Computed values

According to DFT (PBEsol), Rh5PtNi4 in No. 156 (uniaxial strain ∥ [0001]: -2.4%) has an electronic DOS in a window of about ±0.2 eV centered on the Fermi energy of 1.859 states/eV per atom, a DOS spin polarization near E_F of -13.76 %, a maximum site-projected spin moment of 0.763 μ_B, a strain-induced change in total energy of 6.833 meV per atom and a longitudinal stress in uniaxial tension (+) or compression (−) of -7.177 GPa.
According to SCAN, CuAlTiSe4 in No. 82 has a m_e* of 1.21 m0.
At the r2SCAN meta-GGA level, Ag5Al2 in No. 139 (at p = 2.5 GPa) (remark: doubtful: the k-mesh, or the interpolation on it, may be too coarse) shows a unit-cell edge length a of 3.159 angstrom and a c-axis lattice parameter of 22.67 angstrom.
At the MACE-MPA-0 (machine-learned potential) level, B2 TiRu in No. 221 (uniaxial strain ∥ [111]: +0.75%) shows a strain-induced change in total energy of 0.548 meV per atom and a longitudinal stress in uniaxial tension (+) or compression (−) of 1.595 GPa.
According to PET-OMAD-S (machine-learned potential), W2CoAl3 in No. 166 has an atomic volume of 13.4 Å^3/atom.
According to r2SCAN+D3(BJ), titanium dichloride in No. 42 ((010) in-plane biaxial strain of +1%) has a calculated min. direct gap of 1.020 eV.
At the r2SCAN meta-GGA level, MnFeCo4Ga2 in No. 160 (+3.6% equibiaxial strain in (11-20), other strain components zero) shows an electronic DOS in a window of about ±0.4 eV centered on the Fermi energy of 0.738 states/eV per atom, a DOS spin polarization near E_F of -36.06 %, a maximum site-projected spin moment of 3.368 μ_B, a strain-induced change in total energy of 37.66 meV per atom and an average in-plane normal stress (+ tensile, − compressive) of 12.89 GPa.
When MnNi2Sb (Fm-3m) is measured, the saturation moment per atom is 0.925 μB (low-temperature magnetization). At the r2SCAN meta-GGA level, full-Heusler MnNi2Sb shows a net magnetic moment μ of 1.06 μ_B/atom.